DFT results

Within PBEsol, rhombohedral Cd7S4Se3 (R3m, #160) is found to have a heat of formation of -0.6 eV per atom.
Within SevenNet-0 (machine-learned potential), orthorhombic Ru3VHf2Si3 (Amm2, #38) is found to have a shear modulus (VRH average) of 45.91 GPa and an aggregate Young's modulus Y (VRH) of 127.9 GPa.
orthorhombic TiSiO4 (Cmmm, #65) was studied in LDA, where its calculated lowest direct band-gap energy E_dir equals 1.010 eV.
Within SevenNet-0 (machine-learned potential), tetragonal FeMoCa2Si2 (P-4m2, #115) (external pressure of 1.5 GPa) is found to have a mean atomic volume of 19 A^3/atom.
Within PW91, cubic InPt4La (F-43m, #216) ((001) biaxial strain, ε = +1%) is found to have a density of electronic states g(E) within roughly 0.2 eV on either side of the Fermi level of 0.458 states/eV per atom.
As measured, PbHfO3 (Pbam) has a volume of 14.12 Å³/atom (diffraction). PbHfO3 (P4mm) was studied in rev-vdW-DF2, where its mean atomic volume equals 14 A^3/atom.
trigonal AlGaInN3 (P3m1, #156) ((0001) biaxial strain, ε = -1.5%) was studied in LDA, where its electron effective mass m* equals 0.14 m0.
Within PBE, Mg4SSe2Te (P3m1) is found to have a C13 of 30.88 GPa, a C33 of 66.36 GPa, a C44 of 13.46 GPa, a Poisson's ratio (Voigt–Reuss–Hill average) of 0.344, a polycrystalline longitudinal sound velocity of 4.515 km s⁻¹ and a polycrystalline transverse sound velocity of 2.201 km s⁻¹.
monoclinic Al2ScYN4 (P2/m, #10) ((001) biaxial strain, ε = -0.5%) was studied in PBEsol, where its calculated lowest direct band-gap energy E_dir equals 0.512 eV.
In the lab, Fe (Im-3m) shows a bulk modulus of 160 GPa (approximate value). Fe (Fm-3m) was studied in PBEsol, where its bulk modulus equals 297 GPa.
monoclinic Hg4SSeTe2 (Cm, #8) was studied in Stillinger-Weber (force field) (remark: without LO-TO splitting), where its highest-frequency Γ mode without LO–TO splitting equals 322 1/cm.
Within RPBE, tetragonal NbSrO3 is found to have a calculated Eg of 0.0 eV.
orthorhombic CeNO4 (Cmcm, #63) was studied in PBE, where its maximum first-shell N–neighbour separation r_max equals 1.296 Å.
As measured, unstrained TiBaO3 (Pm-3m) has a band gap of 3.41 eV (thermal gap from high-temperature equilibrium conductivity (above 600 C), conductivity minimum vs PO2). cubic TiBaO3 (Pm-3m, #221) ((001) biaxial strain, ε = -2.4%) was studied in GW (G0W0@PBEsol), where its calculated lowest direct band-gap energy E_dir equals 3.322 eV.
Within GFN1-xTB (tight binding), tetragonal Al5P3As2 (I-4m2, #119) is found to have a wavenumber of the lowest-lying optical phonon at the Brillouin zone centre (negative if imaginary) of 56.72 1/cm.
hexagonal MoWS2Te2 (P-6m2, #187) (applied [11-20]–[0001] shear of +1.5%) was studied in r²SCAN+rVV10, where its wavenumber of the lowest-lying optical phonon at the Brillouin zone centre (negative if imaginary) equals 23.70 1/cm.
trigonal TiSSe (P-3m1, #164) (uniaxially strained by +2% along [1-100], zero transverse strain) was studied in GFN1-xTB (tight binding) (remark: doubtful: it relaxed to a cell whose proportions differ from the given one's by over 8%), where its density of electronic states g(E) within roughly 0.2 eV on either side of the Fermi level equals 0.630 states/eV per atom, its energy relative to the unstrained structure equals 2.587 meV per atom and its σ_uniaxial (tensile > 0) equals 1.882 GPa.
In experiments on Cu (Fm-3m), the volume is 11.49 Å³/atom (180 K, diffraction). hcp Cu (P63/mmc) was studied in PBE, where its mean atomic volume equals 12 A^3/atom.
Within PBEsol, Ba3C (P63/mcm) is found to have a mass per unit volume of 3.990 g/cm^3, a mean distance to the closest neighbouring atom of 2.741 Å, a cell length a of 7.540 Å, a c-axis lattice parameter of 7.168 Å and an average distance from the C site to its 6 nearest neighbors of 2.741 Å.
Within r2SCAN, orthorhombic AlAgMo3Nb3 (Pmm2, #25) (+1.2% axial strain in the [010] direction) is found to have a maximum first-shell Mo–neighbour separation r_max of 3.166 Å and a mean transverse normal strain of -0.297 %.
Within PBE, BaIn2SbP (P63mc) is found to have a heat of formation of -0.5 eV per atom.
Experimentally, Au (P63/mmc) has a volume of 17.77 Å³/atom (diffraction). 2H-Au was studied in PBE (remark: doubtful), where its mean atomic volume equals 18 A^3/atom.
Within ADP (force field), cubic CuTa (Pm-3m, #221) (atoms initially in the CsCl-type arrangement) is found to have an energy relative to the CuPt-type phase of -147.4 meV per atom.
Within PBE, tetragonal ZnSnCd2O4 (P4mm, #99) is found to have a cell length a of 4.019 Å, a c-axis lattice parameter of 7.716 Å, a mass per unit volume of 6.301 g/cm^3 and a mean distance to the closest neighbouring atom of 2.163 Å.
Within r2SCAN, monoclinic Zr4HfN5 (C2/m, #12) is found to have a mean atomic volume of 12 A^3/atom.
Within PBEsol, tetragonal AlInSb2 (P-4m2, #115) ((001) biaxial strain, ε = +0.5%) is found to have a mean atomic volume of 32 A^3/atom.
An isolated sheet of Sn3HfSe6S2 (-0.75% in-plane biaxial strain) was studied in r2SCAN, where its energy relative to the unstrained structure equals 1.364 meV per atom and its average in-plane stress σ2D (+ tensile, − compressive) equals -0.668 N/m.
orthorhombic In3Cu3Sb2 (Pmm2, #25) was studied in PBEsol (remark: doubtful: it includes the strain energy of another functional's geometry), where its heat of formation equals 0.1 eV per atom.
Within SevenNet-0 (machine-learned potential), orthorhombic Sr2OCl2 (Cmmm, #65) is found to have a mean atomic volume of 25 A^3/atom.
Within PBE+SOC, orthorhombic Sn3Ge2C (Imm2, #44) is found to have a density of electronic states g(E) within roughly 0.2 eV on either side of the Fermi level of 0.103 states/eV per atom.
Within PET-OMAD-S (machine-learned potential), CuZr (Cm) (-1% biaxial strain in the (001) plane) is found to have a mean atomic volume of 17 A^3/atom.
MgCuVO4 (Cmcm) was studied in r2SCAN, where its calculated band gap on the k-point mesh, which may exceed the true gap (0 if below 0.1 eV) equals 1.30 eV.